With PBEsol, we obtain for CoFePt [Imm2] ([010] axis strained by +2%, remaining dimensions unchanged) a N(E) within ~0.2 eV of E_F of 1.131 states/eV per atom, an avg. Fermi velocity v_F of 2.742 10⁵ m/s, a spin polarization near the Fermi level of -66.25 %, a max. atomic spin moment m_s of 2.729 Bohr magnetons, a strain energy E_s of 4.126 meV/atom and a uniaxial stress (tension positive) of 5.318 GPa.
With PBE, we obtain for a sheet of HfSe2Te2Zr (in-plane ε_xx = ε_yy = +1.2%) (remark: doubtful) a N(E) within ~0.2 eV of E_F of 0.144 states/eV per atom.
Calculations on N3Nb2V [P-3m1] (P = 1.5 GPa) with PBEsol yield a N(E) within ~0.2 eV of E_F of 0.596 states/eV per atom.
With PBEsol, we obtain for Co2Fe4NiPt [Amm2] (-1.2% uniaxial deformation along [100]) a N(E) within ~0.2 eV of E_F of 0.822 states/eV per atom, a spin polarization near the Fermi level of -59.07 %, a max. atomic spin moment m_s of 2.704 Bohr magnetons, a strain energy E_s of 1.039 meV/atom and a uniaxial stress (tension positive) of -2.507 GPa.
Measurements on unstrained FeO6Pb2Ta (alloy, R3m) find an ordered moment of 3.08 μB (for Fe, 10 K, neutron powder diffraction). Calculations on FeO6Pb2Ta [P4/mmm] ((001) in-plane biaxial strain of +0.8%) with LDA (remark: not the ground state) yield a N(E) within ~0.2 eV of E_F of 0.315 states/eV per atom, a spin polarization near the Fermi level of -51.96 % and a max. atomic spin moment m_s of 3.001 Bohr magnetons.
Calculations on CNTaW [Pmm2] with PBEsol yield a N(E) within ~0.2 eV of E_F of 0.085 states/eV per atom.
Calculations on ordered ReS0.5Se1.5 [P3m1] (with the lattice vectors of W2SSe3) with LDA yield a N(E) within ~0.2 eV of E_F of 0.836 states/eV per atom.
With PBEsol, we obtain for AgAuSn [I4mm] a N(E) within ~0.2 eV of E_F of 0.269 states/eV per atom.
With rev-vdW-DF2, we obtain for Ga2Ge2Te5 [P-3m1] ((0001) in-plane biaxial strain of -0.8%) (remark: doubtful) a N(E) within ~0.2 eV of E_F of 0.404 states/eV per atom and a strain energy E_s of 0.899 meV/atom.
With PBE, we obtain for CoNiSi6Ti [P3m1] (P = 2.5 GPa) a N(E) within ~0.2 eV of E_F of 0.260 states/eV per atom.
In the lab, unstrained PbFe0.5Nb0.5O3 (alloy, rhombohedral perovskite, R3) shows an ordered moment of 0.8 μB (polycrystal, for Fe, 77 K, neutron diffraction). With PBE, we obtain for FeNbO6Pb2 [P4/mmm] (with the lattice vectors of Ba2FeNbO6) a N(E) within ~0.2 eV of E_F of 0.209 states/eV per atom, a spin polarization near the Fermi level of -55.54 % and a max. atomic spin moment m_s of 3.752 Bohr magnetons.
With PBEsol, we obtain for AgTa3 [Pm-3n] a N(E) within ~0.2 eV of E_F of 1.469 states/eV per atom.
Calculations on 1T-NiTe2 [P-3m1] with PBE yield a N(E) within ~0.2 eV of E_F of 0.559 states/eV per atom and an avg. Fermi velocity v_F of 5.682 10⁵ m/s.
Calculations on O2PrSV [P4/mmm] with PBE (remark: doubtful) yield a N(E) within ~0.2 eV of E_F of 1.886 states/eV per atom.
Calculations on NTiZr [Pmn2_1] with r2SCAN yield a N(E) within ~0.2 eV of E_F of 0.456 states/eV per atom.
With PBEsol, we obtain for PtRu2 [P-3m1] a N(E) within ~0.2 eV of E_F of 1.023 states/eV per atom, an avg. Fermi velocity v_F of 5.215 10⁵ m/s, a direction-averaged ω_p of 8.143 eV, an in-plane Drude plasma frequency of 8.956 eV, a c-axis unscreened plasma energy of 6.205 eV and a bulk resistivity × MFP, directional mean of 4.598 10⁻¹⁶ Ω m².
Calculations on SbSn3 [Pmmm] with PBEsol yield a N(E) within ~0.2 eV of E_F of 0.542 states/eV per atom.
With AM05, we obtain for AuGaSc [P6_3mc] a N(E) within ~0.2 eV of E_F of 0.682 states/eV per atom.
Calculations on Bi2FeO6Ru [R3] ((0001) in-plane biaxial strain of -1.2%) with WC yield a N(E) within ~0.2 eV of E_F of 0.611 states/eV per atom, a spin polarization near the Fermi level of 39.28 % and a max. atomic spin moment m_s of 3.654 Bohr magnetons.
With PBE, we obtain for GdScTe2 [R-3m] ([1-100] axis strained by +1.6%, remaining dimensions unchanged) (remark: doubtful) a N(E) within ~0.2 eV of E_F of 1.052 states/eV per atom and a spin polarization near the Fermi level of -45.79 %.
With PBE, we obtain for T′-CuEu2O4 a N(E) within ~0.2 eV of E_F of 1.083 states/eV per atom, a spin polarization near the Fermi level of 91.31 % and a max. atomic spin moment m_s of 6.032 Bohr magnetons.
With RPBE, we obtain for a sheet of TaTe4W (in-plane ε_xx = ε_yy = +0.75%) a N(E) within ~0.2 eV of E_F of 0.327 states/eV per atom.
With PBEsol, we obtain for GeHfSi3Ti3 [Pm] a N(E) within ~0.2 eV of E_F of 0.284 states/eV per atom.
Calculations on CsCl-type RuTi (+2% uniaxial deformation along [001]) with PBEsol yield a N(E) within ~0.2 eV of E_F of 0.269 states/eV per atom, an avg. Fermi velocity v_F of 6.522 10⁵ m/s, a strain energy E_s of 6.003 meV/atom and a uniaxial stress (tension positive) of 6.813 GPa.